Calculated properties

ZrAl2Si in I4/mmm; GGA-PBEsol; C13 46.98 GPa; C33 217.8 GPa; C44 72.38 GPa; direction-averaged Drude plasma frequency 4.819 eV; basal-plane Drude plasma energy ħω_p 4.468 eV; Drude ħω_p (c-axis component) 5.454 eV
NaYIn2Cl6 in R3, no. 146; GGA-PBEsol; C13 12.36 GPa; C33 16.41 GPa; C44 7.75 GPa; isotropic Poisson ratio (VRH) 0.348; isotropic aggregate V_P 2.784 km/s; isotropic aggregate V_S 1.345 km/s
RePt3 in I4/mmm, no. 139; HSE; C13 250.1 GPa; C33 480.9 GPa; C44 196.0 GPa; isotropic Poisson ratio (VRH) 0.296; isotropic aggregate V_P 4.981 km/s; isotropic aggregate V_S 2.683 km/s
Cd2SnGeN4 in I-4, no. 82; HSE; C13 127.2 GPa; C33 181.2 GPa; C44 97.09 GPa; isotropic Poisson ratio (VRH) 0.310; isotropic aggregate V_P 5.854 km/s; isotropic aggregate V_S 3.071 km/s
K2CuIrH6 in P-3m1, no. 164; PBEsol+SOC; C13 0.37 GPa; C33 167.8 GPa; C44 2.67 GPa; isotropic Poisson ratio (VRH) 0.300
Ag2ZnTiTe4 in I-4, no. 82; GGA-PBEsol; C13 45.05 GPa; C33 59.54 GPa; C44 11.28 GPa; isotropic Poisson ratio (VRH) 0.407; isotropic aggregate V_P 3.284 km/s; isotropic aggregate V_S 1.300 km/s
MgTa2C in R-3m, no. 166; GGA-PBEsol; C13 63.50 GPa; C33 238.6 GPa; C44 51.71 GPa; direction-averaged Drude plasma frequency 2.899 eV; basal-plane Drude plasma energy ħω_p 2.760 eV; Drude ħω_p (c-axis component) 3.158 eV
ScHfNbO6 in P-31c, no. 163; GGA-PBEsol; C13 112.3 GPa; C33 197.0 GPa; C44 90.09 GPa; isotropic Poisson ratio (VRH) 0.288; isotropic aggregate V_P 6.758 km/s; isotropic aggregate V_S 3.687 km/s
MgSnS2 in P3m1, no. 156; BEEF-vdW; C13 26.86 GPa; C33 62.81 GPa; C44 16.46 GPa; isotropic Poisson ratio (VRH) 0.310; isotropic aggregate V_P 4.461 km/s; isotropic aggregate V_S 2.340 km/s
In2SeBr4 in I4/mmm; GGA-PBEsol; C13 10.77 GPa; C33 22.15 GPa; C44 6.37 GPa; isotropic Poisson ratio (VRH) 0.303; isotropic aggregate V_P 2.340 km/s; isotropic aggregate V_S 1.244 km/s
strontium aluminum niobate (Sr2AlNbO6) in I4/m, no. 87; r²SCAN (remark: doubtful); C13 117.8 GPa; C33 319.5 GPa; C44 128.5 GPa; isotropic Poisson ratio (VRH) 0.239; isotropic aggregate V_P 7.868 km/s; isotropic aggregate V_S 4.605 km/s
InYO2 in R-3m, no. 166; GGA-PBEsol; C13 80.42 GPa; C33 261.6 GPa; C44 24.91 GPa; isotropic Poisson ratio (VRH) 0.348; isotropic aggregate V_P 5.208 km/s; isotropic aggregate V_S 2.512 km/s
PtSn3S7Se in R3m, no. 160; GGA-PBEsol; C13 21.59 GPa; C33 103.8 GPa; C44 27.24 GPa; isotropic Poisson ratio (VRH) 0.231; isotropic aggregate V_P 3.913 km/s; isotropic aggregate V_S 2.316 km/s
CdSc2S4 in P-42m, no. 111; HSE; C13 25.55 GPa; C33 37.57 GPa; C44 16.29 GPa; isotropic Poisson ratio (VRH) 0.330; isotropic aggregate V_P 4.033 km/s; isotropic aggregate V_S 2.030 km/s
BaAu2Sn in R-3m, no. 166; GGA-PBEsol; C13 37.63 GPa; C33 62.06 GPa; C44 17.76 GPa; direction-averaged Drude plasma frequency 4.971 eV; basal-plane Drude plasma energy ħω_p 5.948 eV; ρ × λ (directional average) 16.53 10⁻¹⁶ Ω m²
Sr2SCl2 in R-3m, no. 166; vdW-DF-cx; C13 9.75 GPa; C33 18.56 GPa; C44 7.41 GPa; isotropic Poisson ratio (VRH) 0.251
CaSb2S4 in R-3m, no. 166; rev-vdW-DF2; C13 20.82 GPa; C33 43.39 GPa; C44 22.59 GPa; isotropic Poisson ratio (VRH) 0.238
ZrTiFeAl3 in R3m; GGA-PBEsol; C13 74.53 GPa; C33 240.4 GPa; C44 88.25 GPa; maximum local spin moment 1.533 Bohr magnetons; isotropic Poisson ratio (VRH) 0.224; isotropic aggregate V_P 7.021 km/s
MgNbRh2 in P4/mmm; GGA-PBEsol; C13 132.7 GPa; C33 173.1 GPa; C44 80.41 GPa; direction-averaged Drude plasma frequency 5.384 eV; basal-plane Drude plasma energy ħω_p 4.787 eV; Drude ħω_p (c-axis component) 6.413 eV
Mn7Al2 in P-3m1, no. 164; GGA-PBEsol (remark: doubtful); C13 92.97 GPa; C33 388.1 GPa; C44 99.45 GPa; maximum local spin moment 2.194 Bohr magnetons; isotropic Poisson ratio (VRH) 0.252; isotropic aggregate V_P 6.698 km/s
hcp Ru in P63/mmc; r²SCAN; C13 188.4 GPa; C33 699.0 GPa; C44 200.7 GPa; isotropic Poisson ratio (VRH) 0.242; isotropic aggregate V_P 7.094 km/s; isotropic aggregate V_S 4.138 km/s [measured: C13 175 GPa (single crystal, 295 K, picosecond acoustics), C33 624.2 GPa (hcp), C44 181 GPa (hexagonal, single crystal, 298 K), Poisson's ratio 0.25 (hcp, 298 K, annealed), longitudinal speed of sound 6530 m/s, transverse speed of sound 3740 m/s (hcp)]
Zr3S2Se4 in P3m1, no. 156; rVV10; C13 11.71 GPa; C33 43.57 GPa; C44 10.58 GPa; isotropic Poisson ratio (VRH) 0.242
LiZn2GaS4 in I-42m, no. 121; GGA-PBEsol; C13 52.24 GPa; C33 86.54 GPa; C44 40.06 GPa; isotropic Poisson ratio (VRH) 0.304; isotropic aggregate V_P 5.270 km/s; isotropic aggregate V_S 2.797 km/s
TlMgScCl6 in P312; GGA-PBEsol; C13 14.70 GPa; C33 19.46 GPa; C44 8.62 GPa; isotropic Poisson ratio (VRH) 0.318; isotropic aggregate V_P 3.155 km/s; isotropic aggregate V_S 1.629 km/s
Sc3Zr in P4/mmm, no. 123; r²SCAN; C13 51.80 GPa; C33 81.62 GPa; C44 44.15 GPa; isotropic Poisson ratio (VRH) 0.306; isotropic aggregate V_P 5.017 km/s; isotropic aggregate V_S 2.653 km/s
BaPdCdGa in R3m, no. 160; HSE; C13 26.84 GPa; C33 55.97 GPa; C44 13.47 GPa; isotropic Poisson ratio (VRH) 0.325; isotropic aggregate V_P 3.229 km/s; isotropic aggregate V_S 1.645 km/s
LuScSe2 in P4/mmm, no. 123; GGA-PBEsol; C13 20.63 GPa; C33 234.9 GPa; C44 15.85 GPa; direction-averaged Drude plasma frequency 6.335 eV; basal-plane Drude plasma energy ħω_p 6.339 eV; Drude ħω_p (c-axis component) 6.325 eV
RbAuF6 in R-3, no. 148; vdW-DF-C09; C13 11.67 GPa; C33 71.58 GPa; C44 10.45 GPa; isotropic Poisson ratio (VRH) 0.277; isotropic aggregate V_P 3.074 km/s; isotropic aggregate V_S 1.706 km/s
Ti4NbCo3 in P4/mmm, no. 123; GGA-PBEsol; C13 150.9 GPa; C33 136.7 GPa; C44 69.55 GPa; maximum local spin moment 0.812 Bohr magnetons; isotropic Poisson ratio (VRH) 0.388; isotropic aggregate V_P 5.322 km/s
SrGeP2 in I-42d, no. 122; GGA-PBEsol; C13 32.32 GPa; C33 48.21 GPa; C44 15.95 GPa; isotropic Poisson ratio (VRH) 0.364; isotropic aggregate V_P 4.303 km/s; isotropic aggregate V_S 1.988 km/s
Sr2NiO2F2 in I4/mmm, no. 139; GGA-PBEsol; C13 58.35 GPa; C33 164.9 GPa; C44 46.32 GPa; maximum local spin moment 0.591 Bohr magnetons; isotropic Poisson ratio (VRH) 0.299; isotropic aggregate V_P 5.636 km/s
Be2HgZnS4 in P3m1, no. 156; GGA-PBEsol; C13 48.98 GPa; C33 190.4 GPa; C44 28.42 GPa; isotropic Poisson ratio (VRH) 0.306; isotropic aggregate V_P 5.088 km/s; isotropic aggregate V_S 2.692 km/s